Computed values

crystal & symmetry & case & experimental value & theory & remark & volume per atom [Å3/atom] \\
\hline
Rb$_2$SiSb$_2$ & Ibam & (010) plane strained biaxially by +1% & - & r²SCAN & - & 40.2 \\
Al$_3$GaP$_3$Sb & R3m & - & - & GFN1-xTB (tight binding) & - & 22.5 \\
ScRhPtSn & I-4m2 & - & - & GGA-PBEsol & - & 16.6 \\
Hf3Zr2O10 & R-3m & - & - & r²SCAN & - & 10.8 \\
Co$_6$VGe & P4/mmm & (001) plane strained biaxially by -1.5% & - & PET-OMat-S (machine-learned potential) & - & 11.1 \\
Zn$_3$Hg$_3$CdTe$_7$ & R3m & (0001) plane strained biaxially by +1.2% & - & SG4 & - & 32.0 \\
CaFeNiSi2 & I-4m2 & -3% biaxial strain in the (001) plane & - & r²SCAN & - & 14.5 \\
Co$_3$CrLa$_2$P$_4$ & P-4m2 & - & - & GGA-PBEsol & - & 14.9 \\
PbAlAgSe$_4$ & I-4 & - & - & HSE & - & 28.6 \\
L12 Co$_3$Ta & Pm-3m & +1.5% [111] uniaxial strain & unstrained Co3Ta (Pm-3m): volume 12.36 Å³/atom (diffraction) & EAM (force field) & - & 12.4 \\
RuMnCaSi$_2$ & I-4m2 & parallel spin alignment & - & DFT-LDA & - & 15.8 \\
GaIn$_5$P$_6$ & P3m1 & (0001) plane strained biaxially by -1% & - & GGA-PBEsol & - & 24.2 \\
zinc-blende CdSe & F-43m & - & CdSe (P63mc): volume 28.05 Å³/atom (diffraction) & SCAN & - & 28.5 \\
CdPb$_4$Te$_5$ & C2/m & P = 3 GPa & - & HSE & - & 31.3 \\
Li$_5$HF$_4$ & R-3m & - & - & SG4 & - & 8.1 \\
Sn$_6$SSe$_2$Te$_3$ & C2/m & - & - & GGA-PBEsol & - & 28.1 \\
AgSbF$_4$ & P4/mmm & - & - & GGA-PBEsol & - & 14.4 \\
TaNbI6Br2 & C2 & +1.5% uniaxial strain along [010] & - & r²SCAN+D3(BJ) & - & 35.0 \\
TiWMoCo & Imm2 & - & - & r²SCAN & - & 14.8 \\
AlB2-type TaB2 & P6/mmm & +1.2% uniaxial strain along [11-20] & unstrained TaB2 (P6/mmm): volume 8.93 Å³/atom (diffraction) & PET-MAD-S 1.6 (machine-learned potential) & - & 9.2 \\
Sn$_2$GeC & I-42d & - & - & BEEF-vdW & - & 22.7 \\
Sn$_2$HgZnCu$_4$Se$_6$Te$_2$ & Cm & -1.5% [010] uniaxial strain & - & optPBE-vdW & - & 26.5 \\
InNiMg$_5$ & P4/mmm & (001) plane strained biaxially by +1.5% & - & r²SCAN & - & 20.6 \\
Ni5Si2 & C2/c & - & - & GGA-PBEsol & doubtful: it relaxed to a cell whose proportions differ from the given one's by over 8% & 10.8 \\